Calculations on Pt2GeSi [Pmm2] with DFT-PBEsol (remark: doubtful: it includes the strain energy of another functional's geometry) yield a formation energy per atom of -0.38 eV per atom.

Calculations on ordered In₀.₅Ga₀.₅Te [R3m, No. 160] with PBEsol+D3(BJ) yield a formation energy per atom of -0.23 eV per atom.

With DFT (LDA), we obtain for MgTiO₃ (magnesium titanate) [P4mm, No. 99] a formation energy per atom of -3.04 eV per atom. Experimentally, MgTiO3 (R-3) has a formation enthalpy of -1572 kJ/mol, or -3.258 eV/atom (powder, 298 K, quoted from thermochemical tables).

With PET-OMAD-S (machine-learned potential), we obtain for TiSi (titanium monosilicide) [Cmmm, No. 65] a formation energy per atom of -0.62 eV per atom. As measured, TiSi (orthorhombic, Pnma) has a formation enthalpy of -39.2 kcal/mol, or -0.85 eV/atom.

Calculations on Co₂ZrSnH₆ [Amm2, No. 38] with PET-OMat-S (machine-learned potential) yield a formation energy per atom of -0.07 eV per atom.

With DFT-PBEsol, we obtain for AuPdIn [F-43m, No. 216] a formation energy per atom of -0.12 eV per atom.

Calculations on GePb₄ [R-3m, No. 166] with TPSS (remark: doubtful: it includes the strain energy of another functional's geometry) yield a formation energy per atom of 0.37 eV per atom.

With DFT-PBEsol, we obtain for Nb₂B [I4/mcm, No. 140] a formation energy per atom of -0.50 eV per atom.

Calculations on YAlN2 [I41/amd] with PET-OMat-S+D3(BJ) (machine-learned potential) yield a formation energy per atom of -1.41 eV per atom.

Calculations on Ta₂NbCN₂ [Ima2, No. 46] with DFT-PBE yield a formation energy per atom of -0.91 eV per atom.

Calculations on Rb₂AuCuO₄ [Amm2, No. 38] with SevenNet-0 (machine-learned potential) yield a formation energy per atom of -0.91 eV per atom.

With r2SCAN+rVV10, we obtain for Sn₂BiTaO₆ [Pmm2, No. 25] a formation energy per atom of -1.79 eV per atom.

Calculations on ordered Ta₀.₅Nb₀.₅N [Imm2, No. 44] with DFT-PBEsol yield a formation energy per atom of -1.34 eV per atom.

Calculations on VNbO₄ [Cmmm, No. 65] with DFT-PBEsol yield a formation energy per atom of -2.54 eV per atom.

Calculations on TaVO5 [P2/m] with DFT-r2SCAN yield a formation energy per atom of -2.69 eV per atom.

With DFT-PBEsol, we obtain for Co₃V₄Sn₄ [P3m1, No. 156] (remark: doubtful) a formation energy per atom of -0.02 eV per atom.